First-principles data

MgMnO2 (No. 166) was studied in HSE, where its calculated least direct gap equals 3.60 eV.

C8H16CuN4O2 (No. 2) was studied in HSE, where its calculated least direct gap equals 3.57 eV.

Within HSE, C4H2KN3O (No. 14) is found to have a calculated least direct gap of 5.13 eV and a calculated band gap with spin-orbit coupling of 5.08 eV.

Within HSE, LiTlCrO4 (No. 173) is found to have a calculated least direct gap of 3.85 eV, a calculated band gap with spin-orbit coupling of 3.70 eV and a calculated least direct gap with spin-orbit coupling of 3.83 eV.

Within HSE, Mn2ZrO6 (C2/m) is found to have a calculated least direct gap of 2.58 eV.

Within r²SCAN+rVV10, NaLiTeSe3 (P21/m) is found to have a calculated least direct gap of 1.01 eV and a calculated band gap with spin-orbit coupling of 0.77 eV.

C6H4N3Cl (No. 2) was studied in HSE, where its calculated least direct gap equals 3.71 eV and its calculated band gap with spin-orbit coupling equals 3.71 eV.

KLi2AsSe4 (No. 121) was studied in HSE, where its calculated least direct gap equals 1.79 eV and its calculated band gap with spin-orbit coupling equals 1.75 eV.

RaOs2F12 (No. 2) was studied in HSE, where its calculated least direct gap equals 3.70 eV.

Within HSE, Ac(OH)3 (P63/m) is found to have a calculated least direct gap of 5.06 eV, a calculated band gap with spin-orbit coupling of 5.02 eV and a calculated least direct gap with spin-orbit coupling of 5.02 eV.

Ac2AgPuO8 (P-1) was studied in HSE, where its calculated least direct gap equals 2.32 eV.

Within HSE, PbB5O7F3 (Cmc21) is found to have a calculated least direct gap of 7.37 eV, a calculated band gap with spin-orbit coupling of 6.21 eV and a calculated least direct gap with spin-orbit coupling of 6.28 eV.

Ti3Pd4Sb4 (No. 121) was studied in HSE, where its calculated least direct gap equals 1.23 eV, its calculated band gap with spin-orbit coupling equals 0.94 eV and its calculated least direct gap with spin-orbit coupling equals 1.20 eV.

RbMoH2Cl8 (No. 2) was studied in HSE, where its calculated least direct gap equals 1.46 eV.

Within HSE, KFeMo2O8 (No. 164) is found to have a calculated least direct gap of 3.88 eV.

Pu2VCl8 (No. 12) was studied in HSE, where its calculated least direct gap equals 2.16 eV.

Within GW (G₀W₀@r²SCAN), NbVO5 (P4/nmm) is found to have a calculated least direct gap of 3.40 eV, a quasiparticle weight at valence top of 0.73, a quasiparticle weight at conduction bottom of 0.75, a calculated band gap with spin-orbit coupling of 3.40 eV and a calculated least direct gap with spin-orbit coupling of 3.40 eV.

Within HSE, CaPaMo2O8 (No. 82) is found to have a calculated least direct gap of 1.54 eV.

Within HSE, MgMnF4 (Cmmm) is found to have a calculated least direct gap of 5.15 eV.

Within HSE, FeNb2O6 (No. 136) is found to have a calculated least direct gap of 1.85 eV. Experimentally, FeNb2O6 (columbite, Pbcn) has a band gap of 2.08 eV (Fe2+ to Nb5+ charge transfer).

Within HSE, EuDy2S4 (No. 62) (remark: 4f levels left out) is found to have a calculated least direct gap of 1.64 eV.

Sn2Ge2O7 (No. 2) was studied in r²SCAN, where its calculated least direct gap equals 2.40 eV and its calculated band gap with spin-orbit coupling equals 2.38 eV.

Sr2TiS8O28 (P21/c) was studied in HSE, where its calculated least direct gap equals 3.53 eV and its calculated band gap with spin-orbit coupling equals 3.53 eV.

Ba2Cu2Te4O11Br2 (P-1) was studied in HSE, where its calculated least direct gap equals 2.99 eV and its calculated band gap with spin-orbit coupling equals 2.96 eV.

Within HSE, Cu2UO2(PO4)2 (No. 12) is found to have a calculated least direct gap of 4.17 eV and a calculated band gap with spin-orbit coupling of 3.95 eV.

Within HSE, Sr2HgSbAs (No. 36) is found to have a calculated least direct gap of 0.46 eV, a calculated band gap with spin-orbit coupling of 0.34 eV and a calculated least direct gap with spin-orbit coupling of 0.34 eV.

Within HSE, CsCu5S3 (No. 51) is found to have a calculated least direct gap of 1.26 eV and a calculated band gap with spin-orbit coupling of 1.24 eV. Experimentally, it has a band gap of 1.41 eV (UV-vis diffuse reflectance).

RbThTcN4 (No. 11) was studied in HSE, where its calculated least direct gap equals 3.12 eV, its calculated band gap with spin-orbit coupling equals 2.99 eV and its calculated least direct gap with spin-orbit coupling equals 3.12 eV.

Within r²SCAN+rVV10, Rb3Sc3PaTe8 (No. 166) is found to have a calculated least direct gap of 0.49 eV and a calculated band gap with spin-orbit coupling of 0.31 eV.

Within HSE, RbGaPo2 (No. 140) is found to have a calculated least direct gap of 1.38 eV, a calculated band gap with spin-orbit coupling of 0.36 eV and a calculated least direct gap with spin-orbit coupling of 1.16 eV.

Within HSE, Sr2LaNbN4 (No. 31) is found to have a calculated least direct gap of 2.74 eV and a calculated band gap with spin-orbit coupling of 2.70 eV.

Sr2AlGeAs (No. 11) was studied in HSE, where its calculated least direct gap equals 0.96 eV and its calculated band gap with spin-orbit coupling equals 0.57 eV.